[PBE] La3Al (space group Pm-3m) (remark: without LO-TO splitting): ω_max(Γ) = 142 cm-1
[PW91] Nb3 O8 W1 (space group P2/m), biaxially strained by +1% in the (001) plane: mean density of states in a window of roughly ±0.4 eV centred on E_F = 0.457 states/eV per atom
[PBEsol] ReMn5Pt2 (space group P4/mmm), +3% biaxial strain in the (001) plane: net magnetization = 0.70 μB/atom
[PET-MAD-S 1.6 (machine-learned potential)] LiAlPI (space group P63mc), -2% biaxial strain in the (0001) plane: energy relative to the unstrained structure = 3.838 meV per atom, mean biaxial stress (tension positive) = -1.224 GPa
[LDA] Bi1 Sb1 Te3 (space group C2/m) (remark: doubtful): mean density of states in a window of roughly ±0.2 eV centred on E_F = 0.052 states/eV per atom
[rev-vdW-DF2] Bi1 Sb3 Se3 Te3 (space group R3m), under 6 GPa pressure: volume = 27.1 Å3/atom
[LDA] Ge4 S1 Se3 (space group Pm): volume = 20.8 Å3/atom
[MACE-MPA-0 (machine-learned potential)] Mg1 Mn1 Sc2 (space group Pmm2), under 8 GPa pressure: volume = 18.2 Å3/atom
[MACE-MPA-0 (machine-learned potential)] Al4 Li1 Na3 O8 (space group C2): G_VRH = 42.63 GPa, Young's modulus (Voigt–Reuss–Hill average) = 108.2 GPa, polycrystalline Poisson's ratio ν (Hill average) = 0.270, speed of sound (longitudinal, polycrystalline) = 7.246 km/s, shear sound speed (polycrystalline) = 4.069 km/s, Debye temperature from elastic wave velocities = 579.8 K
[PBE] In1 N2 Sc1 (space group R-3m), -1.5% uniaxial strain parallel to [0001]: conduction-band effective mass = 0.44 m₀
[PET-OMAD-S (machine-learned potential)] PbZrO2Se (space group P4mm), -1% biaxial strain in the (100) plane: volume = 18.9 Å3/atom
[PBE] IrCo2Ni (space group P4/mmm), at 16 GPa (remark: without LO-TO splitting): ω_max(Γ) = 276 cm-1
[r²SCAN+rVV10] Cu1 Mn1 Te7 V2 (space group C2): mean density of states in a window of roughly ±0.4 eV centred on E_F = 0.521 states/eV per atom, spin polarization near the Fermi level = 22.16 %, maximum local spin moment = 3.752 μB
[PBEsol] Co1 Fe9 Pd2 (space group P4/mmm), biaxially strained by +0.75% in the (001) plane: a = 4.025 Å, cell parameter along the c axis = 8.868 Å, calculated density = 8.948 g/cm3, average nearest-neighbor distance = 2.476 Å, smallest first-neighbour distance of palladium = 2.518 Å, maximum distance from Pd to its first-shell neighbors = 3.110 Å
[r2SCAN] Cd1 P1 Pt2 Y1 (space group P4/nmm): ΔE_f = -0.71 eV/atom
[r2SCAN] NiCoSi4 (space group R-3m), at 1.5 GPa: mean density of states in a window of roughly ±0.2 eV centred on E_F = 0.165 states/eV per atom
[PBE+D3(BJ)] InGa3Se4 (space group P3m1), -1% biaxial strain in the (0001) plane: conduction-band effective mass = 0.10 m₀
[PBE] C1 Mo2 N2 Nb1 (space group P3m1): calculated density = 8.521 g/cm3, average nearest-neighbor distance = 2.187 Å, a = 2.924 Å, cell parameter along the c axis = 8.548 Å, average nearest-neighbor distance at the 6-coordinate Mo site = 2.184 Å
[PET-OMat-S (machine-learned potential)] Hg1 Pb5 S6 (space group P-6m2): volume = 32.0 Å3/atom
[EAM (force field)] Al3 Pt2 (space group P-3m1), under 12 GPa pressure: volume = 15.1 Å3/atom
[PET-MAD-S 1.6+D3(BJ) (machine-learned potential)] CuAu-ordered AlGaN2 (space group P-4m2), -2% biaxial strain in the (001) plane: lowest zone-center optical phonon frequency (negative if imaginary) = 258.0 cm-1
[RPBE] Au4 Bi1 In7 (space group Amm2): mean density of states in a window of roughly ±0.4 eV centred on E_F = 0.363 states/eV per atom
[r2SCAN] ZrVS4, sheet: mean density of states in a window of roughly ±0.2 eV centred on E_F = 0.312 states/eV per atom, spin polarization near the Fermi level = 96.65 %, maximum local spin moment = 1.123 μB
[r²SCAN+D3(BJ)-ATM] rock-salt YbO: volume = 13.5 Å3/atom; vs experiment: volume 14.35 Å³/atom (diffraction)
[PET-OMat-S (machine-learned potential)] Co1 Ge7 Ni7 Si1 (space group Cm), biaxially strained by +0.75% in the (100) plane: energy relative to the unstrained structure = 0.558 meV per atom, mean biaxial stress (tension positive) = 0.855 GPa
[PBE] Ti3HfCN3 (space group Amm2): maximum distance from N to its first-shell neighbors = 2.224 Å
[LDA] rock-salt InN (space group Fm-3m): mean density of states in a window of roughly ±0.2 eV centred on E_F = 0.037 states/eV per atom
[PBEsol] Sb2 Se5 Sn2 (space group Cm), +2.4% biaxial strain parallel to (001), zero out-of-plane strain: mean biaxial stress (tension positive) = 2.345 GPa
[PBEsol] Fe7Ni (space group P-6m2), -1% uniaxial strain along [0001]: volume = 9.9 Å3/atom
[PBEsol] Zr4Ti3N7 (space group C2/m), +2% biaxial strain in the (001) plane: a = 13.94 Å, b = 3.179 Å, cell parameter along the c axis = 7.568 Å, calculated density = 6.504 g/cm3, average nearest-neighbor distance = 2.187 Å, smallest first-neighbour distance of titanium = 2.132 Å
[PBE] Cs1 I2 Tl1 (space group P4/mmm): stiffness matrix element C33 = 26.51 GPa, stiffness matrix element C44 = 2.06 GPa, polycrystalline Poisson's ratio ν (Hill average) = 0.339, speed of sound (longitudinal, polycrystalline) = 1.856 km/s, shear sound speed (polycrystalline) = 0.916 km/s, Debye temperature from elastic wave velocities = 86.18 K
[LDA] N8 Si3 Sn3 (space group R3): conduction-band effective mass = 0.24 m₀